{"compound": "monoclinic GaCu2InO4", "space_group": "P2/m", "method": "PBE", "θ_D^el [K]": 388.3}
{"compound": "orthorhombic RuNbO4", "space_group": "Cmmm", "method": "PBEsol", "θ_D^el [K]": 526.4}
{"compound": "trigonal ScTaS2", "space_group": "P-3m1", "method": "PBE", "θ_D^el [K]": 442.0}
{"compound": "orthorhombic In2GaAlSb4", "space_group": "Pmm2", "method": "PBE", "θ_D^el [K]": 218.3}
{"compound": "trigonal Sr2PbMnO6", "space_group": "P-3m1", "method": "PBEsol", "remark": "not the ground state", "θ_D^el [K]": 301.6}
{"compound": "rhombohedral NiAg", "space_group": "R-3m", "method": "SevenNet-0 (machine-learned potential)", "θ_D^el [K]": 279.2}
{"compound": "trigonal Al3PAsSb", "space_group": "P3m1", "method": "r²SCAN", "θ_D^el [K]": 391.9}
{"compound": "trigonal Mg3SeTe2", "space_group": "P3m1", "method": "PBE", "θ_D^el [K]": 205.2}
{"compound": "monoclinic Li2SO3", "space_group": "Cc", "method": "LDA", "θ_D^el [K]": 547.8}
{"compound": "cubic vanadium(IV) oxide", "space_group": "Fm-3m", "observed": "VO2.00 (alloy): Debye temperature 700 K (powder, calorimetric, from heat capacity at 150 K, semiconducting phase)", "method": "LDA", "θ_D^el [K]": 768.6}
{"compound": "trigonal CrMoN2", "space_group": "P-3m1", "system": "P-3m1 order with 62% unlike pairs", "method": "MACE-MPA-0 (machine-learned potential)", "θ_D^el [K]": 746.3}
{"compound": "orthorhombic Sn5Ge2Si5", "space_group": "Pmm2", "method": "PET-MAD-S 1.6 (machine-learned potential)", "θ_D^el [K]": 294.2}
{"compound": "orthorhombic CdInGaS4", "space_group": "P222", "method": "PBEsol", "θ_D^el [K]": 249.0}
{"compound": "monoclinic Na4RuPtSb4", "space_group": "C2/m", "method": "PBE", "θ_D^el [K]": 175.1}
{"compound": "hexagonal gallium monophosphide", "space_group": "P63/mmc", "observed": "GaP (cubic, F-43m): Debye temperature 445 K (300 K)", "method": "MACE-MPA-0 (machine-learned potential)", "θ_D^el [K]": 319.3}
{"compound": "tetragonal InAlSb2", "space_group": "P-4m2", "method": "PBE", "θ_D^el [K]": 230.3}
{"compound": "monoclinic Ga7InAs8", "space_group": "Pm", "method": "MACE-MPA-0 (machine-learned potential)", "θ_D^el [K]": 271.7}
{"compound": "face-centered cubic cobalt metal", "observed": "Debye temperature 410 K (cubic)", "method": "PBE", "θ_D^el [K]": 510.9}
{"compound": "In4P2AsSb", "space_group": "Pmm2", "method": "SevenNet-l3i5 (machine-learned potential)", "θ_D^el [K]": 231.5}
{"compound": "rhombohedral yttrium indate", "space_group": "R3c", "method": "PBEsol", "θ_D^el [K]": 425.6}
{"compound": "trigonal GaAl2As2P", "space_group": "P3m1", "method": "LDA", "θ_D^el [K]": 407.4}
{"compound": "rutile nickelous fluoride", "space_group": "P42/mnm", "observed": "Debye temperature 461.9 K (rutile, 300 K, from elastic constants, from Hill average sound velocities at room temperature, ultrasonic pulse)", "method": "PBE", "θ_D^el [K]": 437.3}
{"compound": "trigonal LuYO3", "space_group": "P3m1", "method": "PBEsol", "θ_D^el [K]": 354.8}
{"compound": "cotunnite-type barium dichloride", "method": "LDA", "θ_D^el [K]": 214.6}
{"compound": "monoclinic Sn2GeSi3N8", "space_group": "Pm", "method": "PET-OMat-S (machine-learned potential)", "θ_D^el [K]": 515.1}
{"compound": "bct elemental tin", "space_group": "I4/mmm", "observed": "Sn (I41/amd): Debye temperature 200 K (compiled low-temperature limit)", "method": "LDA+SOC", "θ_D^el [K]": 145.7}
{"compound": "Pb3ZrTi2O9", "space_group": "P4mm", "method": "PBE", "θ_D^el [K]": 282.7}
{"compound": "triclinic In6P3As2Sb", "space_group": "P1", "method": "MACE-MPA-0+D3(BJ) (machine-learned potential)", "θ_D^el [K]": 230.7}
{"compound": "trigonal PbMg2Se3", "space_group": "P-3m1", "method": "PBE", "θ_D^el [K]": 271.5}
{"compound": "trigonal MgZn2S2Se", "space_group": "P3m1", "method": "revPBE", "θ_D^el [K]": 310.0}
{"compound": "monoclinic In5PAs4", "space_group": "Cm", "method": "GFN1-xTB (tight binding)", "θ_D^el [K]": 186.5}
{"compound": "hexagonal BaAlSi", "space_group": "P-6m2", "method": "r²SCAN", "θ_D^el [K]": 352.4}